First-principles data

According to TPSS, Tl2ClBr in P4/mmm (remark: doubtful: it includes the strain energy of another functional's geometry) has a relative energy vs. R-3m ordering of 5.681 meV atom⁻¹.
According to HSE06@PBE, Na<sub>2</sub>H<sub>2</sub>OTe in #6 (-1% uniaxial deformation along [010]) has a calculated E<sub>gap</sub> of 2.3 eV.
At the SCAN level, Ag in Im-3m shows a cell volume per atom of 17 Å³/atom. In the lab, Ag (Fm-3m) shows a volume of 16.87 Å³/atom (diffraction).
At the r2SCAN level, Ge<sub>2</sub>Sb<sub>2</sub>Te<sub>5</sub> in #8 shows a lattice parameter along the a axis of 13.60 Å, a length of lattice vector b of 6.083 Å, a c-axis lattice parameter of 9.575 Å, a ρ of 5.957 g/cm³, a mean NN distance of 2.818 Å and a cell angle beta (conventional cell) of 133.7 deg. Measurements on Ge2Sb2Te5 (phase not stated) find a density of 6.15 g/cm³ (approximate).
According to PET-MAD-S 1.6 (machine-learned potential), LiPdGaCl6 in P-31c has a cell volume per atom of 20 Å³/atom.
According to GFN1-xTB (tight binding), In4P2AsN in R3m has a B<sub>0</sub> of 61 GPa.
According to GLLB-SC, GeSi<sub>3</sub>O<sub>8</sub> in #10 ((001) plane strained biaxially by +1%) has an orientationally averaged effective hole mass (harmonic average) of 1.758 m₀.
According to PBE0@PBE, orthorhombic ZnSiN<sub>2</sub> in #33 ((001) plane strained biaxially by +0.5%) has a calculated E<sub>gap</sub> of 5.5 eV.
At the PBE level, CdZn5O6 in Pmm2 shows a calculated E<sub>g</sub>^dir of 0.357 eV.
At the PBEsol level, Gd<sub>2</sub>CuO<sub>4</sub> in #139 (-1.5% uniaxial deformation along [001]) shows a magnetic moment of 2.0 μB per atom.
According to PBE, In<sub>6</sub>AlGaSe<sub>8</sub> in #38 has an E<sub>f</sub> of -0.5 eV atom⁻¹.
At the LDA level, TiPt<sub>2</sub>PdSi<sub>4</sub> in #6 ((001) plane strained biaxially by -4.5%) shows an electronic DOS in a window of about ±0.2 eV centered on the Fermi energy of 0.578 states/eV per atom, a strain-induced change in total energy of 52.58 meV atom⁻¹ and a mean biaxial stress (tension positive) of -13.31 GPa.
According to MACE-MPA-0+D3(BJ) (machine-learned potential), In<sub>4</sub>GaAl<sub>2</sub>P<sub>7</sub> in #160 has a min. optical phonon freq. at Γ (imag. as negative) of 34.79 1/cm.
According to PET-OMat-S (machine-learned potential), HgSbNI2 in Amm2 (remark: doubtful: it includes the strain energy of another functional's geometry) has an E<sub>f</sub> of 0.4 eV atom⁻¹.
At the PBE+D3(BJ) level, Sc<sub>3</sub>B<sub>5</sub>N<sub>8</sub> in #156 shows an E<sub>f</sub> of -0.5 eV atom⁻¹.
At the PBE level, rhodochrosite (manganese carbonate) (-0.5% (10-10) biaxial strain) (remark: doubtful) shows an orientationally averaged effective hole mass (harmonic average) of 3.504 m₀.
According to PBE, In<sub>2</sub>GaAl<sub>3</sub>N<sub>6</sub> in #8 ((001) plane strained biaxially by +0.75%) has a cell volume per atom of 13 Å³/atom.
At the r2SCAN level, TaTiSi<sub>4</sub> in #22 (at the lattice parameters of ZrTiSi<sub>4</sub>) shows an electronic DOS in a window of about ±0.2 eV centered on the Fermi energy of 0.269 states/eV per atom.
At the PBE level, SnGe<sub>6</sub>Si in #6 shows a cell volume per atom of 25 Å³/atom.
According to PBE, HfNiAl2 in I4/mmm (at 4.5 GPa) has a cell volume per atom of 15 Å³/atom.
At the HSE06@PBE level, Al<sub>2</sub>AsP in #160 shows a calculated E<sub>g</sub>^dir of 2.882 eV.
According to PBEsol, WMo3SeTe7 in Pm has an electronic DOS in a window of about ±0.4 eV centered on the Fermi energy of 0.350 states/eV per atom.
According to CHGNet 0.3.0 (machine-learned potential), BaZnOS in Cmcm (+3.6% biaxial strain in the (100) plane, other dimensions held) has a strain-induced change in total energy of 14.25 meV atom⁻¹ and a mean biaxial stress (tension positive) of 3.044 GPa.
According to r2SCAN+D3(BJ), Hf2ZrTiO8 in I-4 (+1.2% biaxial strain in the (100) plane) has an orientationally averaged effective hole mass (harmonic average) of 1.894 m₀, a strain-induced change in total energy of 2.383 meV atom⁻¹ and a mean biaxial stress (tension positive) of 3.060 GPa.
At the PET-OMat-S (machine-learned potential) level, Hg<sub>2</sub>SeTe in #156 shows an E<sub>f</sub> of -0.2 eV atom⁻¹.
According to PBEsol, Ga<sub>3</sub>PSb<sub>2</sub> in #119 has a ρ of 5.248 g/cm³, a mean NN distance of 2.522 Å, a lattice parameter along the a axis of 4.161 Å, a c-axis lattice parameter of 17.68 Å and an average of the 4 shortest interatomic distances from the P site of 2.438 Å.
At the MACE-MPA-0 (machine-learned potential) level, wurtzite AlAs (remark: without LO-TO splitting) shows a maximum zone-center phonon frequency (no LO-TO splitting) of 327 1/cm. In experiments on AlAs (zinc blende, F-43m), the highest zone-centre phonon is 363 cm⁻¹ (Raman).
At the PBE level, Ag<sub>2</sub>TaNbO<sub>6</sub> in #146 shows an E<sub>f</sub> of -1.9 eV atom⁻¹.
According to GLLB-SC, Ge2SbAsTe5 in P3m1 (+0.8% biaxial strain in the (0001) plane) has a calculated E<sub>g</sub>^dir of 0.426 eV.
At the PBEsol level, TaNbN<sub>2</sub> in #44 shows a conduction-band effective mass of 0.45 m₀.
At the WC level, FeO in I-4m2 (at 6 GPa) shows a magnetic moment of 0.0 μB per atom.
At the GW (G₀W₀@PBE) level, ScInAl<sub>2</sub>N<sub>4</sub> in #10 shows a calculated E<sub>gap</sub> of 3.0 eV.